crystal & symmetry & theory & MLFF Reuss bound on the bulk modulus at T = 300 K [GPa] & measured \\
\hline
CrAsO$_4$ (chromium(III) arsenate) & Cmmm & PET-OMat, Reuss's bound at 300 K (on a structure that the potential relaxed and DFT didn't) & 182 & - \\
zinc-blende magnesium selenide & F$\bar{4}$3m & a learned potential, Reuss's bound at 300 K, on a structure that the potential relaxed and DFT didn't & 51.2 & MgSe (Fm-3m): bulk modulus = 62.8 GPa (powder, energy-dispersive X-ray diffraction under pressure) \\
Lu$_4$AgCu$_3$O$_{12}$ & Pm & PET-MAD, Reuss's bound at 300 K (on a structure that the potential relaxed and DFT didn't) & 132 & - \\
MnO2 & P2/m & PET-OMat, Reuss's bound at 300 K (on a structure that the potential relaxed and DFT didn't) & 74 & MnO2 (pyrolusite, P42/mnm): bulk modulus = 260 GPa (isothermal) \\
defect chalcopyrite cadmium indium telluride & I$\bar{4}$ & a learned potential, Reuss's bound at 300 K, on a structure that the potential relaxed and DFT didn't & 29.8 & - \\
PdNa6I8 & Fm-3m & a learned potential, Reuss's bound at 300 K, on a structure that the potential relaxed and DFT didn't & 14.4 & - \\
Cu4VSCl6 & F-43m & PET-OMat, Reuss's bound at 300 K, on a structure that the potential relaxed and DFT didn't & 43.1 & - \\
NbO (niobium monoxide) & Pm$\bar{3}$m & PET-OMAD, Reuss's bound at 300 K (on a structure that the potential relaxed and DFT didn't) & 229 & - \\
ReSbO$_6$ & Ima2 & PET-OMAD, Reuss's bound at 300 K (on a structure that the potential relaxed and DFT didn't) & 84 & - \\
MnFeBe$_4$ & P$\bar{3}$m1 & PET-OMat, Reuss's bound at 300 K (on a structure that the potential relaxed and DFT didn't) & 147 & - \\
GdNiZnGa$_3$ & Cmcm & a learned potential, Reuss's bound at 300 K, on a structure that the potential relaxed and DFT didn't & 89.9 & - \\
ScAl(BO3)2 & R-3 & PET-MAD, Reuss's bound at 300 K (on a structure that the potential relaxed and DFT didn't) & 179 & - \\
MgTi$_2$O$_5$ (magnesium dititanate) & Cmcm & PET-OMat, Reuss's bound at 300 K, on a structure that the potential relaxed and DFT didn't & 151.6 & bulk modulus = 158 GPa (karrooite (pseudobrookite type), disordered cations, K' fixed at 4, high-pressure X-ray diffraction) \\
Cr$_2$WO$_6$ & P$\bar{3}$1m & a learned potential, Reuss's bound at 300 K, on a structure that the potential relaxed and DFT didn't & 257 & - \\
MnBO$_3$ & C2/c & PET-OMat, Reuss's bound at 300 K (on a structure that the potential relaxed and DFT didn't) & 121 & - \\
TaSbO4F2 & I212121 & PET-OMAD, Reuss's bound at 300 K (on a structure that the potential relaxed and DFT didn't) & 85 & - \\
HgCdP$_4$N$_8$ & P$\bar{4}$ & PET-OMAD, Reuss's bound at 300 K (on a structure that the potential relaxed and DFT didn't) & 167 & - \\
CoGaAl$_2$O$_6$ & R3 & PET-OMAD, Reuss's bound at 300 K (on a structure that the potential relaxed and DFT didn't) & 228 & - \\
Li$_2$Ti$_3$Ag$_5$ & P4/nmm & PET-MAD, Reuss's bound at 300 K (on a structure that the potential relaxed and DFT didn't) & 67 & - \\
CeTcFeB6 & Imm2 & PET-OMat, Reuss's bound at 300 K, on a structure that the potential relaxed and DFT didn't & 231.9 & - \\
TaPO2N2 & I41md & a learned potential, Reuss's bound at 300 K, on a structure that the potential relaxed and DFT didn't & 246.5 & - \\
Fe2VSb3O12 & I41md & a learned potential, Reuss's bound at 300 K, on a structure that the potential relaxed and DFT didn't & 210.9 & - \\
AlRuReO$_6$ & P4$_2$nm & PET-OMAD, Reuss's bound at 300 K (on a structure that the potential relaxed and DFT didn't) & 233 & - \\
BeFe$_2$(TeO$_3$)$_4$ & I$\bar{4}$2d & a learned potential, Reuss's bound at 300 K, on a structure that the potential relaxed and DFT didn't & 36.8 & - \\